DFT results

We ran r2SCAN on Ti2NiAl3 (space group R-3m) and found that its E_form is -0.5 eV/atom.

We ran WC on Nb3IrNi2 (space group P4/mmm) and found that its computed Eg is 0.0 eV.

We ran SevenNet-0 (machine-learned potential) on L21 TaCo2Al (biaxial ε∥ = -1.5%, (001) plane) (remark: without LO-TO splitting) and found that its ω_max(Γ) is 233 cm^-1.

When BaCdLa2O5 (space group Immm) is calculated with PBEsol, the computed minimum direct band gap is 2.658 eV.

We ran PBEsol on Au2InSn (space group Pm) and found that its cell volume per atom is 21 Å³ per atom.

We ran BEEF-vdW on AlPd3 (space group R-3m) and found that its near-Fermi-level density of states (DOS, window half-width ≈ 0.4 eV) is 0.768 states/eV per atom.

When AgAl7 (space group Cmmm) is calculated with LDA (remark: doubtful), the near-Fermi-level density of states (DOS, window half-width ≈ 0.2 eV) is 0.323 states/eV per atom.

We ran HSE06 on Hf2ZrN (space group Cmmm) (+2.4% strain applied along the [010] axis) and found that its cell volume per atom is 18 Å³ per atom.

When MgCoSb (space group F-43m) is calculated with LDA, the B0 is 107 GPa.

We ran vdW-DF on MgAg2SnS4 (space group I-42m) (remark: doubtful: it includes the strain energy of another functional's geometry) and found that its E_form is -0.7 eV/atom.

When Rb2SnCd2Te4 (space group C2/m) is calculated with PET-OMat-S (machine-learned potential), the E_form is -0.7 eV/atom.

When YCo2Ge2 (space group I4/mmm) (biaxial ε∥ = +1.5%, (001) plane) is calculated with PBEsol (remark: without LO-TO splitting), the ω_max(Γ) is 300 cm^-1.

We ran r2SCAN+rVV10 on PtGaSi (space group F-43m) and found that its near-Fermi-level density of states (DOS, window half-width ≈ 0.2 eV) is 0.334 states/eV per atom, its ⟨vF⟩ is 9.497 10⁵ m/s, its intraband plasma frequency ωp (isotropic average) is 7.328 eV and its (ρλ)_avg over directions is 9.700 10⁻¹⁶ Ω m².

When CaInI3 (space group Cmcm) is calculated with r2SCAN, the ⟨ε∞⟩ is 4.581 and the n_avg (long-wavelength limit, mean over directions) is 2.140.

We ran HSE06 on stannite Cu2HgSnS4 and found that its computed Eg is 0.9 eV. In experiments on it, the band gap is 0.9 eV (powder, diffuse reflectance).

We ran PBEsol on NbZr2C (space group Cmcm) (+2% biaxial strain in the (010) plane) and found that its wavenumber of the lowest-lying optical phonon at the Brillouin zone centre (negative if imaginary) is 44.89 cm^-1.